First-principles data

Calculations on the 1T-PdTe2 (11-20) surface (8.1 Å slab) with DFT-PBEsol yield a surface energy γ of 0.76 J/m^2. Calculations on the thortveitite-type In2Si2O7 (110) surface (15.7 Å slab) with HSE06@PBE yield an EA of 4.75 eV. With DFT-PBE, we obtain for C substituting for N (next to 3 Al and 3 Y) in YInAlN3 (P3m1) (1 in 12) a lattice parameter along the a axis of 3.285 Å, a c of 7.845 Å, an average nearest-neighbor distance at the 6-coordinate dopant site of 2.316 Å and a ΔV/V (per-atom volumes) of 1.110 %. With HSE06@PBE, we obtain for the (010) surface of BeCd2SSe2 (Imm2) (18.4 Å film) a theoretical smallest valence-to-conduction band gap at the same k-point of 2.047 eV. Calculations on the W2Ni3Si Laves phase (10-10) surface (8.2 Å slab) with DFT-PBE yield an average nearest-neighbor distance of 2.420 Å, a distance between the top and bottom atomic planes of the slab of 6.921 Å and a separation of the closest pair of atoms of 2.297 Å. Calculations on an atomically thin sheet of Ni1 O6 V2 (C2/m) (1 layer thick) with DFT (LDA) yield an E_vac − E_VBM of 6.57 eV. With DFT-PBEsol, we obtain for the (11-20) surface of InAuNiSn (P3m1) (8.3 Å film) a surface energy γ of 1.07 J/m^2. With DFT-PBEsol, we obtain for anatase TiO2 (I41/amd) (remark: doubtful) a direction-averaged hole mass mh (harmonic mean) of 1.394 m_0. Experiment gives it a hole mass of 0.8 m_e (anatase). Calculations on Cd1 S3 Si1 (P3m1) with PBEsol+D3+SOC yield a theoretical energy gap of 0.00 eV. With MS2, we obtain for an atomically thin sheet of Al5 Ga1 Se6 (remark: doubtful) an E_vac − E_VBM of 5.98 eV. With PBE+D3, we obtain for MgGeCSe (Pmm2) a theoretical energy gap of 0.26 eV. With PET-OMAD-S+D3(BJ) (machine-learned potential), we obtain for the Cl2 Sr1 (100) surface (Pnnm) (6.6 Å slab) a surface energy γ of 0.38 J/m^2. Calculations on the xenotime-type ScPO4 (110) surface (7.1 Å slab) with DFT-PBE yield an EA of 3.77 eV. Calculations on Bi1 Li4 Mg3 (Im-3m) with RPBE yield an electronic DOS in a window of about ±0.4 eV centered on the Fermi energy of 0.332 states/eV per atom and a highest zone-center phonon frequency of the computed cell of 306.9 cm^-1. Calculations on the orthorhombic RhGe (100) surface (5.7 Å slab) with MACE-MPA-0 (machine-learned potential) yield a surface energy γ of 1.56 J/m^2. Calculations on SiGe2N4 (P21/m) with DFT-r2SCAN yield a theoretical energy gap of 3.50 eV. Calculations on a neutral N vacancy (next to 3 Al and 3 Sc) in Al2 In1 N4 Sc1 (R3m) (32 atoms per supercell, pure elements as reference) with MS2 (remark: doubtful: it includes the strain energy of another functional's geometry) yield a formation enthalpy of 4.41 eV. Calculations on Ge1 Mg1 O6 Si1 Zn1 (R3) with WC yield an electron band mass of 0.32 m_0. With DFT-PBEsol, we obtain for the corundum-type In2O3 (0001) surface (R-3c) (7.3 Å slab) an EA of 5.09 eV. As measured, In2O3 (Ia-3) has an electron affinity of 4.5 eV. Calculations on a sheet of beta-GaS (P63/mmc) (4 layers) with HSE06@PBE yield a theoretical energy gap of 2.44 eV. In the lab, GaS (beta-GaS, hexagonal layered, P63/mmc) shows a band gap of 2.44 eV (few layers, 10.3 nm, spectroscopic imaging ellipsometry). With DFT-PBE, we obtain for the Co1 Ni1 Pt1 (010) surface (Imm2) (3.6 Å slab) a surface energy γ of 2.15 J/m^2. With DFT-PBE, we obtain for a neutral Sb-on-Ni antisite in Ni1 Sb1 Se4 (P2/m) (24 atoms per supercell) an electronic DOS in a window of about ±0.4 eV centered on the Fermi energy of 0.487 states/eV per atom. With DFT (LDA), we obtain for Pd2AsP3 (P1) a mass per unit volume of 6.292 g/cc, an average nearest-neighbor distance of 2.256 Å, a lattice parameter along the a axis of 4.482 Å, a lattice parameter b of 4.508 Å, a c of 5.802 Å and an average distance from As to its 4 nearest neighbors of 2.357 Å. With HSE06@PBE, we obtain for an atomically thin sheet of ordered InTe0.5Se0.5 (R3m) (1 layer thick) a theoretical energy gap of 1.78 eV.